DFT results

| Compound | Symmetry | Method | Remark | B_0 [GPa] | observed |
|---|---|---|---|---|---|
| lead iron oxide (PbFeO2) | P4/mmm, no. 123 | DFT-PBEsol | - | 122 | - |
| zirconium niobium carbide (Zr3Nb2C5) | I4/mmm, no. 139 | PET-MAD-S 1.6 (machine-learned potential) | - | 233 | - |
| WV3Si2Ge2 | Pm | SevenNet-0 (machine-learned potential) | doubtful: it relaxed to a cell whose proportions differ from the given one's by over 8% | 159 | - |
| rock-salt PbSe | Fm-3m | DFT-PBEsol | - | 54 | bulk modulus 47.9 GPa (rock salt, 298 K, high-pressure neutron powder diffraction) |